{"formula": "orthorhombic NiPtCoRu", "sg": "Pmmm, no. 47", "xc": "SevenNet-l3i5 (machine-learned potential)", "incompressibility [GPa]": 214}
{"formula": "CsCl-type iron monoaluminide", "xc": "MACE-MPA-0 (machine-learned potential)", "incompressibility [GPa]": 140, "experimental value": "bulk modulus = 152 GPa (B2)"}
{"formula": "hexagonal Tl3I2Br", "sg": "P-6m2, no. 187", "xc": "MACE-MPA-0 (machine-learned potential)", "incompressibility [GPa]": 14}
{"formula": "tetragonal NbVSr2O6", "sg": "P4/mmm, no. 123", "xc": "PET-OMat-S (machine-learned potential)", "incompressibility [GPa]": 151}
{"formula": "cubic Al12Ta", "sg": "Im-3, no. 204", "xc": "MACE-MPA-0 (machine-learned potential)", "incompressibility [GPa]": 89}
{"formula": "trigonal Sc2GaN3", "sg": "P-3m1, no. 164", "xc": "PET-MAD-S 1.6+D3(BJ) (machine-learned potential)", "incompressibility [GPa]": 226}
{"formula": "tetragonal potassium calcium iodide", "sg": "P4/mbm, no. 127", "xc": "PW91", "incompressibility [GPa]": 16}
{"formula": "monoclinic ordered Sc0.75Ga0.25N", "sg": "C2/m, no. 12", "xc": "MACE-MPA-0 (machine-learned potential)", "incompressibility [GPa]": 199}
{"formula": "hexagonal lithium phosphide", "sg": "P6/mmm, no. 191", "xc": "PET-OMAD-S+D3(BJ) (machine-learned potential)", "incompressibility [GPa]": 32, "experimental value": "Li3P (hexagonal Na3As-type, P63/mmc): bulk modulus = 30 GPa (powder, 300 K, XRD pressure-volume data)"}
{"formula": "sodium chloride", "xc": "PET-OMAD-S (machine-learned potential)", "incompressibility [GPa]": 25, "experimental value": "bulk modulus = 26.6 GPa (4.2 K)"}
{"formula": "cubic ZnLi3", "sg": "Fm-3m, no. 225", "case": "fixed Li3Au cell", "xc": "PBEsol", "incompressibility [GPa]": 31}
{"formula": "orthorhombic NbSc2O5", "sg": "Cmc21, no. 36", "xc": "MACE-MPA-0 (machine-learned potential)", "incompressibility [GPa]": 147}